{"compound": "cubic GaFe2Ge", "space_group": "Fm-3m", "method": "WC", "magnetic moment [μB per atom]": 0.00}
{"compound": "B2 PdCu", "space_group": "Pm-3m", "method": "PBEsol", "volume [Å³ per atom]": 13.0, "lab value": "volume 13.34 Å³/atom (diffraction)"}
{"compound": "monoclinic CdSSe2", "space_group": "C2/m", "method": "r²SCAN", "density of states within about 0.4 eV of the Fermi level [states/eV per atom]": 0.088}
{"compound": "cubic ZnMg3Se4", "space_group": "P-43m", "method": "PBEsol+D3", "electron effective mass [electron masses]": 0.17}
{"compound": "trigonal Pb2Sr", "space_group": "P-3m1", "method": "r²SCAN", "shear modulus (Hill average) [GPa]": 15.74, "Young's modulus (Hill average) [GPa]": 40.83, "elastic constant C11 [GPa]": 64.50, "elastic constant C12 [GPa]": 23.61, "elastic constant C13 [GPa]": 23.91, "elastic constant C33 [GPa]": 39.07}
{"compound": "rhombohedral BiSrHg4As", "space_group": "R-3m", "system": "m/n superlattice, m = 2, n = 2", "method": "r²SCAN", "density [g/cm³]": 9.949, "mean distance to the nearest neighbour [Å]": 3.024, "lattice constant a [Å]": 5.158, "lattice constant c [Å]": 51.02, "mean distance from As to its 11 nearest neighbours [Å]": 3.229, "mean distance from Bi to its 11 nearest neighbours [Å]": 3.399}
{"compound": "trigonal CrMnS4", "space_group": "P-3m1", "system": "m/n superlattice, m = 2, n = 2", "method": "rev-vdW-DF2", "calculated band gap [eV]": 0.00}
{"compound": "orthorhombic Zr4C3S", "space_group": "Cmmm", "method": "PBEsol", "volume [Å³ per atom]": 13.9}
{"compound": "monoclinic Co2Pt4WMo", "space_group": "C2/m", "system": "m/n superlattice, m = 2, n = 2", "method": "PBEsol", "density of states within about 0.4 eV of the Fermi level [states/eV per atom]": 0.967, "spin polarisation near the Fermi level [%]": -15.09, "largest spin moment on one atom [μB]": 0.745}
{"compound": "orthorhombic Cu4PbCaO6", "space_group": "Pmm2", "system": "m/n superlattice, m = 1, n = 1", "method": "LDA", "calculated band gap [eV]": 0.00}
{"compound": "hexagonal LuHBr2", "space_group": "P63/mmc", "method": "PET-OMAD-S+D3(BJ) (machine-learned potential)", "formation energy [eV per atom]": -1.57}
{"compound": "Ti2Tc2NiPdAl2", "space_group": "P-4m2", "system": "1 + 1 superlattice", "method": "HSE06", "remark": "doubtful: it includes the strain energy of another functional's geometry", "formation energy [eV per atom]": -0.76}
{"compound": "orthorhombic Ti3S", "space_group": "Cmcm", "method": "MS-B86bl", "density of states within about 0.4 eV of the Fermi level [states/eV per atom]": 0.760}
{"compound": "monoclinic WMo3Te2S2Se4", "space_group": "Pm", "system": "m/n superlattice, m = 2, n = 2", "method": "r²SCAN+D3(BJ)", "electron effective mass [electron masses]": 0.61}
{"compound": "tetragonal ZnCo4Fe2Si", "space_group": "P4/mmm", "system": "m/n superlattice, m = 1, n = 1", "method": "PBEsol", "bulk modulus [GPa]": 227}
{"compound": "HfZrGe2", "space_group": "P21/m", "system": "4 + 4 superlattice", "method": "HSE06", "formation energy [eV per atom]": -0.82}
{"compound": "cubic PtGeSe", "space_group": "P213", "method": "PBEsol", "volume [Å³ per atom]": 18.2, "lab value": "PtGeSe (Pca21): volume 18.24 Å³/atom (diffraction)"}
{"compound": "α-AgGaO2", "space_group": "R-3m", "method": "HSE06", "electron effective mass [electron masses]": 0.35}
{"compound": "cubic ZrRb2I6", "space_group": "Fm-3m", "method": "PET-OMat-S (machine-learned potential)", "longitudinal speed of sound in a polycrystal [km/s]": 1.944, "transverse speed of sound in a polycrystal [km/s]": 1.074, "elastic Debye temperature [K]": 99.20}
{"compound": "orthorhombic Co2Ir4FeMn", "space_group": "Pmmm", "system": "m/n superlattice, m = 2, n = 2", "method": "PBEsol", "remark": "not the ground state; doubtful", "mean distance from Fe to its 12 nearest neighbours [Å]": 2.597}
{"compound": "monoclinic HfCs2F4Br2", "space_group": "C2/m", "method": "HSE06", "remark": "doubtful: it relaxed to a cell whose proportions differ from the given one's by over 8%", "formation energy [eV per atom]": -3.04}
{"compound": "tetragonal PtCo2Ti", "space_group": "P4/mmm", "method": "PBEsol+SOC", "magnetic moment [μB per atom]": 0.35}
{"compound": "tetragonal PtFe2Ta", "space_group": "P4/mmm", "method": "MGGAC", "magnetic moment [μB per atom]": 0.73}
{"compound": "NiO2", "system": "two-dimensional crystal, 180°-twisted bilayer, O-on-O stacking", "method": "TASK", "electron affinity [eV]": 6.93}
{"compound": "tetragonal WGe2", "space_group": "I4/mmm", "method": "LDA", "density of states within about 0.4 eV of the Fermi level [states/eV per atom]": 0.269}
{"compound": "orthorhombic CdLaCsS3", "space_group": "Cmcm", "method": "HSE12s", "calculated band gap [eV]": 3.67}
{"compound": "orthorhombic SnY2Ge", "space_group": "Amm2", "system": "m/n superlattice, m = 3, n = 3", "method": "r²SCAN", "density [g/cm³]": 6.099, "mean distance to the nearest neighbour [Å]": 2.906, "lattice constant a [Å]": 12.40, "lattice constant b [Å]": 4.380, "lattice constant c [Å]": 11.11, "mean distance from Ge to its 9 nearest neighbours [Å]": 3.024}
{"compound": "monoclinic SrBaS6", "space_group": "Pc", "system": "m/n superlattice, m = 2, n = 2", "method": "HSE06", "remark": "doubtful: the cells may differ in a second way, such as a distortion that only some of them made, so their differences needn't come from the stated change", "mean distance from Sr to its 9 nearest neighbours [Å]": 3.230}
{"compound": "orthorhombic AlTi2HfN", "space_group": "Cmcm", "method": "r²SCAN+SOC", "remark": "doubtful: it includes the strain energy of another functional's geometry", "formation energy [eV per atom]": -1.08}
{"compound": "ZrMnGaC", "space_group": "P-6m2", "method": "AM05", "density of states within about 0.4 eV of the Fermi level [states/eV per atom]": 0.631, "spin polarisation near the Fermi level [%]": -22.13, "largest spin moment on one atom [μB]": 1.220}
{"compound": "rhombohedral ZnSbP", "space_group": "R3m", "method": "AM05", "density of states within about 0.4 eV of the Fermi level [states/eV per atom]": 0.304}
{"compound": "tetragonal PbBa8GeP2", "space_group": "P4/mmm", "system": "m/n superlattice, m = 1, n = 1", "method": "r²SCAN", "volume [Å³ per atom]": 42.0}